Calculated properties

## tetragonal LaAuAl₆ in P4/mmm
DFT (PBEsol) results
calculated band gap: 0.00 eV

## alpha-SnO, uniaxially strained by -2% along [110]
optB88-vdW results
calculated band gap: 0.38 eV
measured: unstrained SnO (P4/nmm): band gap = 0.7 eV